Benchmark for C6H24N4O8 (P-1)

Volume
- lab: 8.08 Å³/atom (296 K, diffraction)
- calculated, r²SCAN+rVV10: 7.51 Å³/atom